crystal	space group	case	theory	result	expt.
CuMo3Te4	P-1	compare: mixture	PBEsol against the same mixture	formation energy with respect to competing phases (PBEsol) 62 meV per atom	-
MnGa2Se4	I-4	-	r²SCAN+rVV10	conduction-band density of states effective mass 0.56 m_e; effective electron mass mn* in the direction of lowest mass 0.60 m_e; m*e along the heaviest axis 0.75 m_e; CB to CB+1 separation ΔE at the CBM k-point 0.40 eV; valence-band DOS effective mass 2.30 m_e; minimum eigenvalue of the hole effective-mass tensor 1.43 m_e	-
V4MoO13	Pm	no spin	r²SCAN	E_f -2.4 eV atom⁻¹	-
YSeS	Cmcm	-	r²SCAN+rVV10	lowest principal plasma energy 0.36 eV; flat-surface solar absorptance 63 %; quasi-static Q_LSPR (−ε1/ε2) at 633 nm 0.00; spectral reflectance at 633 nm 39 %; T_vis (daylight, 10 nm thick film) 87 %; variation of reflectance R with polarisation at 633 nm 54 points	-
Be(CN)2	P4_2nm	-	BSE on r²SCAN	linear dichroism at the Be 1s absorption edge 2.6 Mb; Bethe-Salpeter exciton binding energy Eb of the first Be 1s absorption peak 2.8 eV	-
LiBa2Cd	Fm-3m	-	anisotropic Eliashberg theory in PBEsol	superconducting transition temperature from anisotropic Eliashberg theory 0.7 K	-
LiSn(CN2)N	R3m	-	r²SCAN	effective mass of electrons 0.36 m_e	-
w-boron nitride	P6_3mc	-	r²SCAN	V/N 6 A^3/atom	BN (F-43m): volume 5.91 Å³/atom (diffraction)
CsKPdI6	F-43m	-	r²SCAN	theoretical energy band gap 0.2 eV	-
ScCoSn	Pnma	-	r²SCAN	V/N 17 A^3/atom	-
KAsS2	C2/c	-	rev-vdW-DF2	density 2.67 g/cm³; energy relative to the most stable decomposition products 17 meV per atom	-
Lu2OSI2	P2_1/m	-	derived from perturbation theory for the dielectric response (r²SCAN)	difference between the two highest principal refractive indices 0.196	-
NaAg2Sb	Cmcm	-	GGA-PBEsol	phonon-limited electrical resistivity at 300 K in the lowest-resistivity direction 22.04 uOhm cm; resistivity anisotropy ρ_max/ρ_min 9.71; Ziman resistivity ρe-ph at T = 77 K 7.70 uOhm cm; relative temperature coefficient of the electron-phonon resistivity, d(ln ρ)/dT, at 300 K 0.34 % per K; electron mean free time in the Drude model at 300 K 8.4 fs; plasma frequency (PBEsol) 4.15 eV	-
Li2PtAl	F-43m	-	PBEsol with the coupling to phonons	electronic heat capacity coefficient γel 4.47 mJ/(mol K²)	-
ScAsTe	P4/nmm	-	a learned potential, which relaxed it where DFT didn't	volume V from ML-potential-only geometry optimization 21.59 A^3/atom; MLIP formation energy of the MLIP-relaxed structure -1.102 eV atom⁻¹; energy above the convex hull after relaxation with a machine-learned potential alone 23 meV per atom	-
Ti2MoAl	Fm-3m	-	GGA-PBEsol	PBEsol (∂P/∂T)_V at 300 K 3.47 MPa/K	-